orthorhombic ordered W0.5Mo0.5Te2 in Pmma, No. 51, two-dimensional (2D) nanosheet, 2-layer
functional: r2SCAN+rVV10
ionization energy: 4.9 eV

rhombohedral CuAl3(11-20) surface in R-3m, No. 166, 8.5 Å thin film
functional: PBE
mean distance to the nearest neighbour: 2.594 Å
distance between the film's outermost nuclei: 6.934 Å
shortest distance between two atoms: 2.474 Å

monoclinic WMoS2Se2 in Cm, No. 8
functional: HSE06@PBE
calculated band gap: 1.3 eV
observed: WMoS2Se2 (alloy, P63/mmc): optical gap = 1.74 eV (nanostructure, UV-Vis absorbance)

monoclinic Al3InP2Sb2(010) surface in Cm, No. 8, 6.3 Å thin film
functional: PBEsol
electron affinity: 4.8 eV